Calculated properties

Within optB86b-vdW, InS (P63/mmc) is found to have a computed band gap E_g of 0.75 eV. As measured, InS (β, orthorhombic, Pnnm) has a band gap of 2.07 eV (indirect).
Within HSE06 hybrid DFT, a neutral As vacancy (site 2 of 2) in In3PAs2 (P3m1) (24-atom cell) is found to have a computed largest gap near E_F of 0.271 eV and a computed energy gap between occupied and unoccupied states of 0.000 eV. As measured, undoped In3PAs2 (alloy, F-43m) has a band gap of 0.7 eV (0 K, transmission edge and photoluminescence).
Within rev-vdW-DF2, a vanadium-for-tungsten substitution in hexagonal WTaSe2Te2 (#187) (sublattice concentration 1/4) is found to have a length of lattice vector a of 3.486 Å, a c-axis lattice parameter of 13.50 Å, an avg. dopant–NN distance (6 neighbors) of 2.674 Å and a change in cell volume per atom of 0.150 %.
monoclinic SnZnSbP (#9) was studied in PBE0 (remark: doubtful: it includes the strain energy of another functional's geometry), where its ΔH_mix relative to ZnSnSb2 (I-42d) and ZnSnP2 (I-42d) equals 27.15 meV per atom.
The (11-20) surface of trigonal Ga2InP2Sb (#156) (6.1 Å thin film) was studied in PET-OMAD-S (machine-learned potential), where its surface energy γ equals 0.52 J/m².
rhombohedral Sb2SeTe2 (#160) was studied in r2SCAN+D4 (remark: doubtful: it includes the strain energy of another functional's geometry), where its formation energy from the elements equals -0.16 eV/atom.
Within vdW-DF, the (110) surface of rock-salt MgSe (Fm-3m) (9.7 Å film) is found to have a VBM depth below vacuum of 4.78 eV.
Within DFT (PBEsol), the (11-20) surface of trigonal ZnHgCdSe3 (#156) (4.2 Å thin film) is found to have a VBM depth below vacuum of 5.64 eV.
Within GFN1-xTB (tight binding), a bismuth-for-tungsten substitution in hexagonal WNbSe4 (#187) (sublattice concentration 1/4) (remark: doubtful: it relaxed to a cell whose proportions differ from the given one's by over 8%) is found to have a DOS near E_F (about ±0.4 eV) of 0.693 states/eV per atom.
Within DFT (PBEsol), a carbon-for-nitrogen substitution (next to 4 Si) in rhombohedral GeSi5N8 (#166) (sublattice concentration 1/16) is found to have a computed largest gap near E_F of 1.407 eV and a computed energy gap between occupied and unoccupied states of 0.000 eV.
A (11-20) thin film of TiS (titanium monosulfide) (thickness: approx. 8 Å) was studied in DFT-LDA, where its DOS near E_F (about ±0.2 eV) equals 0.947 states/eV per atom.
orthorhombic HgPdCs2I3Cl3 (#42) was studied in PW91, where its hole eff. mass (directional harmonic avg.) equals 0.891 m_0.
Within DFT (PBE), the (0001) surface of hcp manganese (8.0 Å thin film) (remark: doubtful) is found to have a DOS near E_F (about ±0.2 eV) of 1.059 states/eV per atom.
monoclinic Cd6Mg2S3Se5 (#8) was studied in r2SCAN meta-GGA, where its hole eff. mass (directional harmonic avg.) equals 0.417 m_0.
Within DFT (PBEsol), the (11-20) surface of Nb2CN (P-6m2) (7.4 Å film) is found to have a DOS near E_F (about ±0.2 eV) of 0.719 states/eV per atom.
Mg substituting for Zn in Cu2ZnSnS4 (I-4) (1 in 4) was studied in DFT (PBEsol), where its ΔE_sub equals -1.10 eV.
Within DFT (PBEsol), a (001) thin film of InAs (indium arsenide) (~14 Å thick, outermost As replaced by P) is found to have a DOS near E_F (about ±0.2 eV) of 0.654 states/eV per atom.
Within Stillinger-Weber (force field), monoclinic Zn2SeS (#3) (remark: doubtful: it relaxed to a cell whose proportions differ from the given one's by over 8%) is found to have a highest Gamma-point phonon wavenumber of the calculated cell of 441.9 cm^-1.
A palladium-for-aluminum substitution in B2 AlSc (#221) (sublattice concentration 1/16) was studied in RPBE (remark: doubtful: it includes the strain energy of another functional's geometry), where its ΔE_sub equals -0.73 eV.
β-germanium nitride (#176) was studied in SevenNet-0 (machine-learned potential), where its mean atomic volume equals 12.7 Å³ per atom.
The (111) surface of NaTl-type CdLi (#227) (11.5 Å thin film) was studied in DFT (PBEsol), where its DOS near E_F (about ±0.2 eV) equals 0.455 states/eV per atom.
orthorhombic Ag2O3 (silver(III) oxide) (#43) was studied in DFT (PBE), where its length of lattice vector a equals 10.58 Å, its unit cell dimension b equals 12.95 Å, its c-axis lattice parameter equals 3.868 Å, its crystal density equals 6.612 g/cc, its mean nearest-neighbour distance equals 2.001 Å and its shortest nearest-neighbor distance equals 1.978 Å. As measured, Ag2O3 (Fdd2) has a = 10.49, b = 12.869, c = 3.664 Å (diffraction, on the paper's own axes) and a density of 7.084 g/cm³.
Within PET-OMat-S (machine-learned potential), hexagonal GaCoHf (#189) is found to have a formation energy from the elements of -0.55 eV/atom.
The (001) surface of FeB-type manganese monoboride (#62) (6.1 Å thin film) was studied in r2SCAN meta-GGA, where its DOS near E_F (about ±0.2 eV) equals 0.585 states/eV per atom, its DOS spin polarization near E_F equals -13.46 % and its maximum spin magnetic moment on a single atom equals 3.259 μB.
An atomically thin sheet of monoclinic Hf3S4Se2 (#8) (2-layer slab) was studied in PBE+D3(BJ) (remark: doubtful), where its conduction-band effective mass equals 0.40 m_0.
Within DFT (PBEsol), trigonal SnPb2S2Se (#156) ((0001) biaxial strain, ε_∥ = +1%) is found to have a computed largest gap near E_F of 0.227 eV and a computed energy gap between occupied and unoccupied states of 0.227 eV.
Within DFT (PBEsol), the (11-20) surface of rhombohedral AlInMgO4 (#160) (8.2 Å thin film) is found to have a mean nearest-neighbour distance of 1.914 Å, a film thickness (nucleus to nucleus) of 6.857 Å and a shortest nearest-neighbor distance of 1.775 Å.
Within PBE+D3(BJ), a niobium-for-tantalum substitution in trigonal SnTaSe4 (#164) (sublattice concentration 1/4) is found to have a length of lattice vector a of 3.647 Å, a c-axis lattice parameter of 12.12 Å, an avg. dopant–NN distance (6 neighbors) of 2.644 Å and a change in cell volume per atom of -0.143 %.
Within r2SCAN meta-GGA, Mg2CdZnO4 (Pmm2) is found to have a conduction-band effective mass of 0.28 m_0.
Within DFT (PBEsol), cubic SnMg4SiO8 (#216) is found to have a length of lattice vector a of 8.359 Å, a crystal density of 4.231 g/cc, a mean nearest-neighbour distance of 1.873 Å and a mean Mg–neighbor distance (6 nearest neighbors) of 2.087 Å.
Within DFT-LDA, a mercury-for-gallium substitution (site 1 of 4) in rhombohedral Ga4InAs5 (#160) (sublattice concentration 1/16) (remark: doubtful) is found to have a total spin magnetic moment of the cell of 0.001 μB and a maximum spin magnetic moment on a single atom of 0.000 μB.
An iron-for-platinum substitution in trigonal Sn2ZnPt (#164) (sublattice concentration 1/9) was studied in DFT (PBE), where its length of lattice vector a equals 4.384 Å, its c-axis lattice parameter equals 5.218 Å, its avg. dopant–NN distance (8 neighbors) equals 2.663 Å and its change in cell volume per atom equals -0.721 %.